DFT results

CaNi2Al4Si3 (P-3m1) by DFT (r2SCAN) -> energy of formation -0.45 eV/atom
orthorhombic Ca2ErCu3 (Amm2, no. 38) by DFT (PBEsol) (remark: 4f moments left out) -> net moment 0.00 μB/atom
Ba2H3I (P-3m1) by DFT (r2SCAN) -> net moment 0.00 μB/atom
niobium-doped WSe2 with a dopant concentration of 10^19.6 cm⁻³, grown at 600 °C and anion share 0 by r2SCAN (remark: in holes, at the solubility limit) -> log10 of the doping limit per cm³ 20.54
tetragonal KCoO2 (I-42d, no. 122), neutral oxygen-site vacancy by r2SCAN+U -> change of the net moment by a vacancy 0.00 μB
rhombohedral Mg2Ni5B2 (R-3m, no. 166) by DFT (r2SCAN) -> volume 11.1 Å³/atom
monoclinic MgZn2(CO3)3 (C2/c, no. 15) by an optimally tuned hybrid (PBE-based) -> tuned share of exact exchange at short range 35.9 %, spread of the Wannier function that it's tuned on 0.89 Å²
defect chalcopyrite CdAl2Se4 (I-4, no. 82) by G₀W₀@r2SCAN -> least direct gap by G0W0 from r2SCAN 3.71 eV, excess of the least direct gap over the band gap by G0W0 from r2SCAN 0.00 eV; vs lab value: band gap 3.07 eV (single crystal, 85 K, transmittance and reflectance)
Ca(NH2)2 (I41/amd) by DFT (r2SCAN) -> net moment 0.00 μB/atom
L21 CuAuZn2 by DFT (PBE) -> volume 14.7 Å³/atom; vs lab value: volume 14.26 Å³/atom (diffraction)
CsCl-type YIr by DFT (PBE) -> volume 20.2 Å³/atom; vs lab value: volume 19.65 Å³/atom (diffraction)
Heusler Ni2MnSn by DFT (r2SCAN) -> net moment 1.11 μB/atom; vs lab value: saturation moment per atom 0.995 μB (L2_1 Heusler)